Benchmark for Nb2P4O15 (P-1)

Volume
- calculated, r2SCAN meta-GGA: 14.29 Å³/atom
- expt.: 13.70 Å³/atom (diffraction)